DFT results

## Co₃NiCu₂ (P6̄m2, No. 187)
PET-OMat-S (machine-learned potential) results
volume: 11.1 Å³/atom

## hexagonal FeGe (P6/mmm, No. 191), (101̄1) surface plane, 7.7-Å-thick slab
HSE12s results
computed band gap: 0.00 eV
measured: bulk FeGe (hexagonal kagome (CoSn type), P6/mmm): band gap 0 eV (metallic, no gap)

## RbH₃O₂ (Cmc2₁, No. 36), substitutional K on the Rb site, 1 of 6 replaced
PET-MAD-S 1.6 (machine-learned potential) results
substitution energy: -0.03 eV

## HfZrCN (P3m1, No. 156)
HISS results
density of states within about 0.4 eV of the Fermi level: 0.198 states/eV per atom

## V3MnIr4 (Cmmm)
PBEsol+DMFT results
largest lasting moment of a d shell in the paramagnet: 1.818 μB
largest instantaneous moment of a d shell: 2.663 μB

## TaNbVO6 (Cm)
rSCAN results
remark: doubtful: it includes the strain energy of another functional's geometry
energy of mixing from Ta2VO6 and Nb2VO6 in the C2/m structure: -0.464 meV/atom

## Ge4SeTe3 (Pm)
DFT (LDA) results
computed band gap: 0.30 eV

## FePd₈ (I4/mmm, No. 139), neutral Pd vacancy (next to 1 Fe and 11 Pd), supercell of 27 atoms
HSEsol results
remark: doubtful
net spin moment of the cell: 18.89 μB